In experiments on unstrained TiCu (P4/nmm), the volume is 14.22 Å³/atom (diffraction). Calculations on gamma-TiCu in P4/nmm (-0.75% uniaxial deformation along [110]) with PET-OMat-S (machine-learned potential) yield a mean atomic volume of 14.3 Å³ per atom.

Calculations on LuScSi2O7 in C2 with mBJ yield an effective mass of electrons of 4.71 m0.